DFT results

Task: estimate the DFT-r2SCAN result for VCr2O6 (P42/mnm).
Answer: largest spin moment on one atom 2.395 μB

Q: What does PBE+U give for Nb₂O₁₁SrV₂ (R3̄m, no. 166)?
A: The largest spin moment on one atom is 0.000 μB.

Task: estimate the DFT-HSE06 result for HfTi2VO8 (Pmmm) (+5.4% shear strain between [010] and [001]).
Answer: largest spin moment on one atom 0.863 μB

Q: What does PBE+U give for Na2PdCrF7 (Imma)?
A: The largest spin moment on one atom is 2.880 μB.

Task: estimate the DFT-r2SCAN result for Au₂FeO₄Sc (C2/m, no. 12) (+0.5% biaxial strain in the (001) plane).
Answer: largest spin moment on one atom 4.056 μB, energy relative to the unstrained cell 0.341 meV/atom and mean in-plane stress, positive in tension 1.130 GPa

Q: What does LDA+U give for GeCrTe3 (R-3)?
A: The largest spin moment on one atom is 3.503 μB.
Experiment gives it an ordered moment of 3 μB (layered van der Waals crystal, ferromagnetic, single crystal, for Cr, 10 K, magnetization).

Q: What does DFT-HSE06 give for zircon-type CeO₄V?
A: The largest spin moment on one atom is 0.948 μB.

Q: What does DFT-HSE06 give for Co₂Li₃NiO₆ (C2/m, no. 12)?
A: The largest spin moment on one atom is 0.880 μB.

Q: What does DFT-r2SCAN give for CrVO4-type PVO4 (Cmcm) (spins ferromagnetic)?
A: The largest spin moment on one atom is 1.888 μB.
In experiments on PVO4 (Cmcm), the ordered moment is 0.8 μB (for V, at 2 K, by neutron diffraction, on a powder).

Task: estimate the DFT-PBE result for La₂Mn₂O₃Se₂ (I4/mmm, no. 139) (spins alternating (101) planes).
Answer: largest spin moment on one atom 4.143 μB and energy relative to the ferromagnetic start -259.0 meV per Mn atom
Experiment gives La2Mn2O3Se2 (I4/mmm) an ordered moment of 4.147 μB (for Mn, 6 K, neutron powder diffraction).

Task: estimate the DFT-r2SCAN result for O₆SnV₂ (R3m, no. 160).
Answer: largest spin moment on one atom 0.000 μB

Task: estimate the DFT-PBE result for CaMnS₃ (P6₃mc, no. 186) (on the lattice of SrMnS3).
Answer: largest spin moment on one atom 2.755 μB

Q: What does DFT-r2SCAN give for Cr₂NaNbO₆ (R3, no. 146)?
A: The largest spin moment on one atom is 2.910 μB.

Q: What does DFT-PBE give for Ti3ReS8 (P-6m2) (on the lattice of Mo3ReS8)?
A: The largest spin moment on one atom is 0.000 μB.

Q: What does DFT-PBEsol give for Fe₂O₆PbSn (R3, no. 146) (+6.75% shear strain between [1-100] and [11-20])?
A: The largest spin moment on one atom is 3.702 μB.

Task: estimate the DFT (LDA) result for MnZnS2 (Cm) (-1% biaxial strain in the (010) plane).
Answer: largest spin moment on one atom 3.778 μB

Q: What does PBE+U give for Mn2NbVO7 (Ima2)?
A: The largest spin moment on one atom is 4.640 μB.

Q: What does DFT-PBE give for As₂Ga₂MgMn (Pnma, no. 62)?
A: The largest spin moment on one atom is 2.850 μB.

Task: estimate the DFT-PBEsol result for EuReSbBi (I4/mmm).
Answer: largest spin moment on one atom 6.489 μB

Q: What does SCAN give for VNbO4 (P-4m2)?
A: The largest spin moment on one atom is 1.844 μB.

Task: estimate the DFT-PBEsol result for ErNi4Ag (F-43m) (-1.5% biaxial strain in the (001) plane, other dimensions held).
Answer: largest spin moment on one atom 2.659 μB and mean in-plane stress, positive in tension -5.745 GPa

Q: What does DFT-PBE give for AlBiFe₂O₆ (R3, no. 146) (-4.5% biaxial strain in the (0001) plane, other dimensions held)?
A: The largest spin moment on one atom is 3.339 μB, the energy relative to the unstrained cell is 60.55 meV/atom and the mean in-plane stress, positive in tension is -20.94 GPa.

Q: What does PBE+D3(BJ) give for NiPS₃ (C2/m, no. 12) (+1% biaxial strain in the (001) plane, other dimensions held)?
A: The largest spin moment on one atom is 1.092 μB, the energy relative to the unstrained cell is 1.880 meV/atom and the mean in-plane stress, positive in tension is 1.834 GPa.
In the lab, unstrained NiPS3 (monoclinic layered honeycomb, C2/m) shows an ordered moment of 1.05 μB (for Ni, quoted from earlier experiment).

Q: What does DFT-HSE06 give for Cr₃Hf₃N₈Nb₂ (Pm, no. 6)?
A: The largest spin moment on one atom is 2.338 μB.